We ran r2SCAN+rVV10 on K2Ag2GeS4 (space group Fddd, orthorhombic) and found that its modulus of rigidity is 13 GPa and its E-modulus is 34 GPa. We ran DFT (r2SCAN) on X2-Y2SiO5 (space group C2/c, monoclinic) and found that its r2SCAN electronic dielectric constant is 3.30. Experiment gives it an electronic permittivity of 3.11 (least principal value, infrared generalized ellipsometry). We ran DFT (r2SCAN) on the (010) surface of Pb16CuZr12Ti3O48 (space group P1) and found that its specific surface energy is 1.09 J m⁻². When the (0001) surface of Zr3Ti2Si3 (space group P6_3/mcm, hexagonal) is calculated with DFT-PBEsol, the electron work function is 3.47 eV. We ran DFT (r2SCAN) on the (0001) surface of Nb10Ge7 (space group P-31m, trigonal) and found that its specific surface energy is 1.78 J m⁻². When Tl3NbO4 (space group Imm2, orthorhombic) is calculated with DFT (r2SCAN), the bulk modulus K is 23 GPa. We ran DFT (r2SCAN) on the (10-11) surface of Ba3MoN3 (space group P63/m) and found that its electron work function is 2.11 eV. We ran DFT (r2SCAN) on Zr2V3Si4 (space group P21/c) and found that its modulus of rigidity is 123 GPa and its E-modulus is 299 GPa. We ran DFT (r2SCAN) on the (001) surface of La2MoN3 (space group Immm) and found that its specific surface energy is 0.95 J m⁻². We ran DFT (r2SCAN) on interstitial H in SrAg (space group Pnma) and found that its binding energy of an extra hydrogen atom to the host lattice is 0.49 eV, its V(host + one H atom) − V(host) is 1.1 Å³ and its M_tot(host cell + one H atom) − M_tot(host cell) is 0.00 μB. We ran DFT-PBEsol on Cr3Ge (space group Pm-3n, cubic) and found that its atomic volume is 11.6 Å³ per atom. We ran rev-vdW-DF2 on TlBiO3 (space group Pnma, orthorhombic) and found that its net magnetization is 0.00 Bohr magnetons per atom.